DFT results

We ran SCAN on Hf2 In1 Mo1 in P4/mmm and found that its volume is 19.6 Å³ per atom. We ran HISS on La1 Li1 S1 Te1 in P3m1 and found that its volume is 29.5 Å³ per atom. We ran GGA-PBEsol on Al2 Ga2 N3 P1 in Cmm2 and found that its volume is 13.0 Å³ per atom. When Au2 Ta3 in I4/mmm is calculated with r2SCAN+SOC, the volume is 17.5 Å³ per atom. We ran SevenNet-l3i5 (machine-learned potential) on Rb2AsOF5 in I4mm (+0.5% biaxial strain in the (110) plane) and found that its volume is 19.1 Å³ per atom. When Cd1 Ga1 Zr4 in I422 (-1% axial strain in the [110] direction) is calculated with r²SCAN, the volume is 21.4 Å³ per atom. We ran GGA-PBEsol on ordered Zn0.5Hg0.5Te in P-4m2 and found that its volume is 31.0 Å³ per atom. We ran SevenNet-0 (machine-learned potential) on In1 O2 Y1 in P63/mmc (remark: doubtful: it relaxed to a cell whose proportions differ from the given one's by over 8%) and found that its volume is 17.2 Å³ per atom. When Ba3 Cl2 I1 P3 Sr3 in Cm (biaxial ε_∥ = -1.2%, (001) plane) is calculated with r²SCAN, the volume is 34.1 Å³ per atom. We ran GGA-PBEsol on Ca1 K2 Te4 Zn2 in C2/m and found that its volume is 31.5 Å³ per atom. We ran PET-MAD-S 1.6 (machine-learned potential) on Al1 As3 Ga3 N1 in Pm and found that its volume is 19.3 Å³ per atom. When Be3 Hg3 S4 Se2 in P3m1 is calculated with r²SCAN, the volume is 20.6 Å³ per atom. We ran r2SCAN+D4 on black phosphorus (P) and found that its volume is 19.7 Å³ per atom. Measurements on it find a volume of 19.03 Å³/atom (293 K, diffraction). We ran r²SCAN on RbNaH2I4 in I222 and found that its volume is 36.2 Å³ per atom. When Y2CuAgSn in Amm2 (at 6 GPa) is calculated with HSE, the volume is 21.1 Å³ per atom. When Ag1 Au5 Pt2 in I4/mmm is calculated with PET-OMAD-S (machine-learned potential), the volume is 16.3 Å³ per atom.